compound & space group & system & method & mean atomic volume [Å^3/atom] & experiment \\
\hline
barium palladium silicide (BaPdSi3) & I4mm & - & mBEEF & 19.6 & - \\
calcium gold silicide (CaAuSi) & P-6m2 & - & PET-OMat-S (machine-learned potential) & 22.2 & - \\
L12 lanthanum tristannide & Pm-3m & - & WC & 26.6 & volume 27.34 Å³/atom (diffraction) \\
niobium rhodium germanide (NbRhGe) & F-43m & +1.5% uniaxial strain parallel to [110] & DFT (PBEsol) & 17.2 & - \\